| Formula | Space group | System | Functional | Remark | Result | observed |
|---|---|---|---|---|---|---|
| CoP3 | Im-3 | - | DFT-PBEsol | - | V/N 13.9 A^3/atom | volume = 14.33 Å³/atom (diffraction) |
| zircon-type TbPO₄ | - | - | PBE+D3 | - | ΔE_f -3.09 eV atom⁻¹ | formation enthalpy = -1969 kJ/mol (powder, 298.15 K, oxide-melt solution calorimetry) |
| NiPS3 | C2/m | - | BLYP | it relaxed far from the starting structure | a 5.979 angstrom; lattice constant b 10.351 angstrom; lattice parameter c 12.656 angstrom; beta 100.00 deg | a = 5.81 Å (on the paper's own axes) |
| CsTa3O6(SeO3)2 | P-3m1 | - | BEEF-vdW | - | a 5.611 angstrom; lattice parameter c 10.964 angstrom | a = 5.515, c = 10.571 Å (293 K, diffraction) |
| half-Heusler ErPdSb | - | - | HSE06, corrected for spin-orbit coupling | 4f levels left out | calculated direct band gap 1.21 eV | - |
| karrooite (MgTi₂O₅) | - | - | DFT-PBE | - | incompressibility 161 GPa | bulk modulus = 158 GPa (karrooite, pseudobrookite type, disordered cations, isothermal, K' fixed at 4, high-pressure X-ray diffraction) |
| rhombohedral BiI3 | R-3 | - | AM05 | it relaxed far from the starting structure | a 7.774 angstrom; lattice parameter c 36.164 angstrom | a = 7.512, c = 20.7 Å (polycrystal) |
| half-Heusler TiCoSb | F-43m | - | HSE06+D3 | - | a 5.729 angstrom | a = 5.882 Å (half-Heusler, MgAgAs type, ceramic, 300 K, X-ray powder diffraction with Ge standard) |
| Na₂IrO₃ | C2/m | - | r2SCAN+D3 | - | spin magnetic moment of Ir 0.45 μ_B | ordered moment = 0.22 μB (single crystal, for Ir, single-crystal neutron diffraction) |
| hexagonal close-packed Y | - | - | SCAN | - | elastic tensor component C33 79.2 GPa; elastic tensor component C44 25.7 GPa; elastic tensor component C66 26.2 GPa | C33 = 76.9 GPa (hexagonal, single crystal, 298 K, adiabatic), C44 = 24.3 GPa (single crystal), C66 = 24.7 GPa (hcp, 300 K) |
| alpha-BeCl₂ | Ibam | - | r2SCANh | - | ΔE_f -1.65 eV atom⁻¹ | formation enthalpy = -490.8 kJ/mol (orthorhombic, 298 K) |
| CuP₂ | P2₁/c | on the r2SCAN structure | LAK | - | calculated direct band gap 1.23 eV | - |
| Mn₃O₄ | I4₁/amd | - | BEEF-vdW, under hydrostatic pressure | - | incompressibility 105 GPa | bulk modulus = 134 GPa (tetragonal spinel, powder, high-pressure XRD) |
| Fe₂As | P4/nmm | - | OFR2 | - | a 3.751 angstrom; lattice parameter c 5.573 angstrom | a = 3.634, c = 5.985 Å (Cu2Sb type) |
| LiH | Fm3̄m | - | LAK | - | ΔE_f -0.47 eV atom⁻¹ | formation enthalpy = -90.5 kJ/mol (rock-salt, 298 K) |
| Cu₃N | Pm3̄m | - | r2SCAN0 | without LO-TO splitting | highest-frequency Γ mode without LO–TO splitting 684 cm⁻¹ | Cu3N (cubic anti-ReO3, Pm-3m): highest zone-centre phonon = 629.1 cm⁻¹ (film, FTIR reflectivity and transmissivity) |
| L12 Fe3Pt | Pm-3m | - | BEEF-vdW | - | spin magnetic moment of Fe 2.86 μ_B; spin magnetic moment of Pt 0.41 μ_B | ordered moment = 2.7 μB (for Fe), ordered moment = 0.5 μB (Cu3Au type, for Pt, 4.2 K, atomically ordered) |
| Ti₃AlC₂ MAX phase | - | - | DFT-PBE | - | elastic tensor component C33 295 GPa; elastic tensor component C44 119 GPa; elastic tensor component C66 139 GPa | - |
| Rb₃Sb₂Br₉ | P3̄m1 | - | vdW-DF3-opt2 | - | ΔE_f -1.15 eV atom⁻¹ | - |
| Mg48Si34O85(OH)62 | Pm | - | revPBE+D3 | - | a 7.203 angstrom; lattice constant b 9.265 angstrom; lattice parameter c 43.514 angstrom; beta 90.93 deg | - |
| KAg₁₁V₄O₁₆ | Pbca | - | BLYP | it relaxed far from the starting structure | a 10.402 angstrom; lattice constant b 18.551 angstrom; lattice parameter c 10.928 angstrom | - |
| chalcopyrite AgAlTe₂ | - | on the r2SCAN+rVV10 structure | G0W0 from HSE06 | - | calculated direct band gap 2.49 eV | band gap = 2.35 eV |
| SmCrO3 | Pnma | - | AM05 | - | a 5.505 angstrom; lattice constant b 7.579 angstrom; lattice parameter c 5.290 angstrom | a = 3.812 Å (perovskite, cubic or pseudocubic cell, on the paper's own axes) |
| Cs2TeI6 | Fm-3m | on the r2SCAN+rVV10 structure | G0W0 and the Bethe-Salpeter equation, for the lowest exciton, which may be dark or indirect | estimated for the indirect exciton, with the direct one at 2.47 eV | calculated optical gap 1.95 eV | optical gap = 1.52 eV (optical) |
| Eu3Fe5O12 | Ia-3d | - | BLYP | - | ΔE_f -2.08 eV atom⁻¹ | - |
| Pd2TiIn | Fm-3m | - | HSEsol | - | spin magnetic moment of Ti 0.48 μ_B | - |
| K2EuSiSe5 | P21/c | - | vdW-DF3-opt2 | - | ΔE_f -1.12 eV atom⁻¹ | - |
| alpha-ThSi2-type LaSi₂ | - | - | B3LYP | - | calculated energy band gap 0.00 eV | band gap = 0 eV (a metal, no gap) |
| ErFeO₃ | Pnma | - | PBE0 | in its own antiferromagnetic order; 4f moments left out | net spin moment 0.00 μB/atom | - |
| CuNb₃O₈ | P2₁/c | - | rev-vdW-DF2 | - | a 7.536 angstrom; lattice constant b 5.071 angstrom; lattice parameter c 15.320 angstrom; beta 107.26 deg | a = 7.536 Å (powder X-ray diffraction, on the paper's own axes) |
| LiBO₂ | P2₁/c | - | DFT (r2SCAN) | - | a 5.819 angstrom; lattice constant b 4.354 angstrom; lattice parameter c 6.412 angstrom; beta 114.88 deg | a = 5.853, b = 4.346 Å (monoclinic, infinite BO2 chains, single crystal, P2_1/c setting, single-crystal XRD, on the paper's own axes) |
| 1T-ZrS2 | P-3m1 | - | r2SCAN+D3 | - | V/N 22.7 A^3/atom | - |